Measurements on Lu2Si2O7 (C2/m) find a volume of 12.51 Å³/atom (293 K, diffraction). thortveitite-type Lu2Si2O7 was studied in AFQMC on the volume (with the RPA's size correction and r²SCAN's curve), where its bulk modulus by AFQMC equals 153 GPa and its volume by AFQMC equals 12.74 Å³ per atom.
MgCN2 in Pnnm was studied in r²SCAN+rVV10, where its calculated band gap equals 4.87 eV.
the γ-SeO2 (1 1 0) surface was studied in r²SCAN+rVV10, where its ionization energy equals 7.53 eV.
Sr3VO6 in Cmc2_1, no. 36 was studied in r²SCAN, where its shear modulus equals 28 GPa and its Young's modulus equals 74 GPa.